{"compound": "ZrO2", "space_group": "P42/nmc", "system": "+1.5% biaxial strain in the (110) plane, other dimensions held", "method": "DFT-LDA", "calculated smallest valence-to-conduction band gap at the same k-point [eV]": 3.961, "measured": "ZrO2 (tetragonal, P42/nmc): smallest direct gap = 5.87 eV (film, nanostructure, 5 nm layers in Al2O3 nanolaminate, Al2O3 absorption subtracted, optical transmission and reflection)"}
{"compound": "ordered Ga0.25Al0.75N", "space_group": "P-43m", "method": "HSE06@PBE", "calculated smallest valence-to-conduction band gap at the same k-point [eV]": 4.683, "measured": "Ga0.25Al0.75N (alloy, P63mc): band gap = 5.2 eV (film, doped, 295 K, photoluminescence)"}
{"compound": "β-Ge3N4", "space_group": "P63/m", "system": "-2.4% biaxial strain in the (0001) plane", "method": "HSE06@PBE", "calculated smallest valence-to-conduction band gap at the same k-point [eV]": 4.028}
{"compound": "wurtzite zinc sulfide", "system": "input structure: wurtzite (B4)", "method": "r²SCAN", "calculated smallest valence-to-conduction band gap at the same k-point [eV]": 2.777, "measured": "band gap = 3.91 eV (2H, 2 K, gap at Gamma)"}
{"compound": "SiGe2N4", "space_group": "P2_1/m", "method": "DFT-LDA", "calculated smallest valence-to-conduction band gap at the same k-point [eV]": 3.000}
{"compound": "CuAu-ordered Al0.5Ga0.5As", "space_group": "P-4m2", "system": "uniaxial strain ε = +1% along [100]", "method": "HSE", "calculated smallest valence-to-conduction band gap at the same k-point [eV]": 1.988}
{"compound": "Ga7AlP3As5", "space_group": "Cm", "system": "+0.8% biaxial strain in the (001) plane", "method": "PBE0@PBE", "calculated smallest valence-to-conduction band gap at the same k-point [eV]": 2.335}
{"compound": "boron nitride", "system": "isolated sheet, +2% in-plane biaxial strain", "method": "r²SCAN", "calculated smallest valence-to-conduction band gap at the same k-point [eV]": 5.260}
{"compound": "lead metastannate", "space_group": "P4mm", "method": "HSE", "calculated smallest valence-to-conduction band gap at the same k-point [eV]": 3.833, "measured": "PbSnO3 (Fd-3m): band gap = 2.8 eV (powder, UV-vis diffuse reflectance)"}
{"compound": "MgLa2GeO6", "space_group": "P4/mmm", "method": "HSE06@PBE", "calculated smallest valence-to-conduction band gap at the same k-point [eV]": 4.870}
{"compound": "SiO2", "space_group": "P6222", "system": "+2% uniaxial strain along [11-20], other dimensions held", "method": "optB88-vdW", "calculated smallest valence-to-conduction band gap at the same k-point [eV]": 6.208, "measured": "unstrained SiO2 (P42/mnm): optical gap = 8.75 eV (single crystal, 290 K, optical absorption threshold)"}
{"compound": "Mg5CdO6", "space_group": "C2/m", "method": "HSE06@PBE", "calculated smallest valence-to-conduction band gap at the same k-point [eV]": 4.549}
{"compound": "HfGeSi2O8", "space_group": "I-4m2", "system": "(001) biaxial strain, ε = -2%", "method": "LAK", "calculated smallest valence-to-conduction band gap at the same k-point [eV]": 2.740}
{"compound": "Li2PbWO6", "space_group": "P4/m", "system": "constrained to the Li2GeWO6 lattice", "method": "revPBE", "calculated smallest valence-to-conduction band gap at the same k-point [eV]": 0.379}
{"compound": "PbZnSSe", "space_group": "P3m1", "system": "constrained to the PbCdSSe lattice", "method": "HSE06@PBE", "remark": "doubtful: the gap is so narrow that the bands may be crossed or inverted", "calculated smallest valence-to-conduction band gap at the same k-point [eV]": 0.188}
{"compound": "β-GaAlO3", "space_group": "C2/m", "system": "-1.5% uniaxial strain along [010]", "method": "GGA-PBEsol", "calculated smallest valence-to-conduction band gap at the same k-point [eV]": 3.177, "measured": "GaAlO3 (alloy, R-3c): band gap = 6.45 eV (film, XPS energy-loss onset)"}
{"compound": "β-lithium phosphate", "space_group": "Pmn2_1", "method": "HSE06@PBE", "calculated smallest valence-to-conduction band gap at the same k-point [eV]": 7.799, "measured": "Li3PO4 (Pnma): optical gap = 8.37 eV (single crystal, 78 K, optical absorption edge at K = 100 cm-1)"}
{"compound": "Ruddlesden-Popper Sr2HfO4", "space_group": "I4/mmm", "method": "GLLB-SC", "calculated smallest valence-to-conduction band gap at the same k-point [eV]": 6.816}
{"compound": "ordered In0.75Al0.25N", "space_group": "C2/m", "system": "uniaxial strain ε = -1% along [001]", "method": "rev-vdW-DF2", "calculated smallest valence-to-conduction band gap at the same k-point [eV]": 1.353}
{"compound": "BiSbSe3", "space_group": "R3m", "method": "r²SCAN", "calculated smallest valence-to-conduction band gap at the same k-point [eV]": 0.494}
{"compound": "LiMn2InTe4", "space_group": "I-42m", "method": "rSCAN", "calculated smallest valence-to-conduction band gap at the same k-point [eV]": 2.015}
{"compound": "Ga4PAs3", "space_group": "Amm2", "method": "GGA-PBE", "calculated smallest valence-to-conduction band gap at the same k-point [eV]": 0.434, "measured": "Ga4PAs3 (alloy, F-43m): band gap = 1.72 eV (film, photoluminescence)"}
{"compound": "BiSbSeTe2", "system": "isolated sheet, uniaxial ΔL/L0 = +3% along the in-plane direction orthogonal to a shortest lattice vector", "method": "PBE0@PBE", "calculated smallest valence-to-conduction band gap at the same k-point [eV]": 1.782}
{"compound": "AuInO3", "space_group": "C2/c", "method": "GGA-PBE", "calculated smallest valence-to-conduction band gap at the same k-point [eV]": 1.316}